DFT results

When rock-salt MgS (Fm-3m) is calculated with OFR2, the G_iso is 57.9 GPa, the polycrystalline elastic modulus E is 141 GPa, the isotropic Poisson ratio ν is 0.216, the C11 is 160 GPa, the C12 is 43.6 GPa and the C13 is 43.6 GPa.
We ran r2SCAN-L on C16 Zr2Ni (I4/mcm) and found that its lattice constant a is 6.491 Å and its unit-cell parameter c is 5.262 Å. Experimentally, it has a = 6.425, c = 5.299 Å (tetragonal, X-ray diffraction).
We ran PBE+D3 on L21 Co2MnSn and found that its μ_spin(Co) is 1.00 μ_B and its μ_spin(Mn) is 3.10 μ_B. Measurements on it find an ordered moment of 0.75 μB (L2_1, for Co) and an ordered moment of 3.6 μB (L2_1, for Mn).
When cubic Bi12TiO20 (I23) is calculated with GGA-PBEsol, the G_iso is 32.8 GPa, the polycrystalline elastic modulus E is 83.3 GPa, the isotropic Poisson ratio ν is 0.269, the C11 is 124 GPa, the C12 is 28.0 GPa and the C13 is 28.0 GPa. Measurements on it find a C11 of 125 GPa (295 K) and a C12 of 26 GPa (295 K, piezoelectric resonance).
We ran r2SCAN+D3 on NiSO4 (Cmcm) and found that its lattice constant a is 5.157 Å, its b is 7.812 Å and its unit-cell parameter c is 6.248 Å. Experiment gives it a = 5.155, b = 7.842, c = 6.338 Å (diffraction, on the paper's own axes).
We ran GGA-PBEsol on δ-titanium dihydride (Fm-3m) and found that its lattice constant a is 4.376 Å. As measured, it has a = 4.46 Å (γ, face-centred cubic).
When tetragonal CsAuI3 perovskite (I4/mmm) (on the r2SCAN+rVV10 structure) is calculated with r2SCANh, the calculated minimum direct band gap is 0.86 eV. As measured, it has a band gap of 1.31 eV.
We ran rev-vdW-DF2 on chromium germanium carbide MAX phase and found that its compression modulus is 194 GPa. In the lab, it shows a bulk modulus of 182 GPa (compression to 50 GPa).
We ran r2SCAN+D3 on monoclinic lithium trihydrogen selenite (Pc) and found that its calculated minimum direct band gap is 4.91 eV. In experiments on Li(H2SeO3)(HSeO3) (Pc), the optical gap is 4.9 eV (single crystal, 293 K, optical absorption edge).
We ran PBE+D3 on monoclinic Bi3O4Cl (C2/c) and found that its volume is 18.7 Å3/atom. As measured, Bi3O4Cl (C2/c) has a volume of 18.66 Å³/atom (293 K, diffraction).
When tetragonal CsInCl3 (I4/m) (on the r2SCAN+rVV10 structure) is calculated with G₀W₀@HSE06, the calculated electronic band gap is 3.78 eV. Experiment gives it an optical gap of 3.0 eV (charge-ordered distorted double perovskite, 300 K, optical absorbance).
When BeI2 (I41/acd) is calculated with BEEF-vdW, the enthalpy of formation is -0.55 eV per atom. Experimentally, BeI2 (phase not stated) has a formation enthalpy of -0.665 eV/atom (298.15 K).
We ran HSE on tetragonal Ba3InS4Cl (I4/mcm) and found that its volume is 28.4 Å3/atom. In experiments on it, the volume is 27.93 Å³/atom (296 K, diffraction).
When orthorhombic strontium indium oxide (Pnma) is calculated with RPBE, the lattice constant a is 10.081 Å, the b is 3.348 Å and the unit-cell parameter c is 11.766 Å. As measured, it has a = 9.809, b = 3.265, c = 11.449 Å (diffraction, on the paper's own axes).
When KOH (P21/c) is calculated with vdW-DF3-opt2, the lattice constant a is 5.571 Å, the b is 3.936 Å, the unit-cell parameter c is 7.838 Å and the angle β between lattice vectors a and c is 110.92 deg. As measured, it has a = 5.947 Å (77 K, neutron powder diffraction, on the paper's own axes).
When orthorhombic Mg10Si3O14(OH)4 (Pnn2) is calculated with revPBE, the volume is 9.4 Å3/atom. When Mg10Si3O14(OH)4 (Pnn2) is measured, the volume is 8.94 Å³/atom (diffraction).
When Sc5Ge3 (P63/mcm) is calculated with LAK, the volume is 20.5 Å3/atom.
When orthorhombic osmium sesquisilicide (Pbcn) is calculated with LAK, the volume is 14.1 Å3/atom. In the lab, Os2Si3 (Pbcn) shows a volume of 13.74 Å³/atom (diffraction).
We ran r2SCAN+rVV10, Reuss's bound, as under hydrostatic pressure on hexagonal gallium monosulfide and found that its compression modulus is 29 GPa. When it is measured, the bulk modulus is 37 GPa.
We ran r²SCAN on epsilon-iron monosilicide and found that its compression modulus is 200 GPa. In the lab, FeSi (P213) shows a bulk modulus of 176 GPa (B20, single crystal, single-crystal X-ray diffraction).
We ran RPBE on cubic ZnCr2Se4 (Fd-3m) and found that its lattice constant a is 10.717 Å. Measurements on ZnCr2Se4 (Fd-3m) find a = 10.44 Å (spinel).
When gamma-CuBr (F-43m) is calculated with BLYP, the highest vibrational frequency at Γ including longitudinal-transverse optical splitting is 129 1/cm and the zone-center LO phonon frequency is 129 1/cm. Experimentally, it has a zone-centre LO phonon of 170 cm⁻¹ (zincblende, 40 K).
We ran r2SCANh on rock salt ytterbium(II) selenide (Fm-3m) and found that its volume is 25.5 Å3/atom. Experiment gives it a volume of 22.67 Å³/atom (diffraction).
When La2ZrS5 (Pnma) is calculated with SCAN, the lattice constant a is 11.582 Å, the b is 8.218 Å and the unit-cell parameter c is 7.439 Å. When it is measured, a = 11.478, b = 8.201, c = 7.38 Å (100 K, diffraction, on the paper's own axes).